| Crystal | Space group | Case | lab value | Functional | Volume [Å³/atom] |
|---|---|---|---|---|---|
| BiTaO4 | Cmmm | - | BiTaO4 (Pnna): volume 13.72 Å³/atom (diffraction) | r²SCAN | 14 |
| Ba4Hf2ZrTiO12 | I4mm | -1% uniaxial strain along [100] | - | GGA-PBE | 14 |